Computed values

* W2Nb (Cmcm): r²SCAN V/N 16.5 Å³/atom
* CsRbThSnS₄ (P2/m): GGA-PBEsol V/N 29.7 Å³/atom
* Ca3Fe2O5 (Immm): PET-OMat-S (machine-learned potential) V/N 13.1 Å³/atom
* Ga₂AsSb (P4/nmm): PET-OMat-S (machine-learned potential) V/N 22.5 Å³/atom
* Zr2C (P-3m1): AM05 V/N 16.9 Å³/atom
* Hf₄BN₃ (Pm-3m): r²SCAN V/N 12.0 Å³/atom
* Ag₃BiS₄ (I-42m): GGA-PBEsol V/N 24.0 Å³/atom
* Cu₂MgSiO₄ (C2/m): optB88-vdW V/N 10.4 Å³/atom
* Rb₂LiAgThO₄ (Cm): HSE V/N 17.9 Å³/atom
* VMo₂CrO₆ (R3), at 8 GPa: HSE12s V/N 9.3 Å³/atom
* HfPtSi (F-43m): LDA V/N 18.0 Å³/atom [expt.: HfPtSi (Pnma): volume = 15.91 Å³/atom (diffraction)]
* RhCuAl₄ (P4/mcc): HSE V/N 15.4 Å³/atom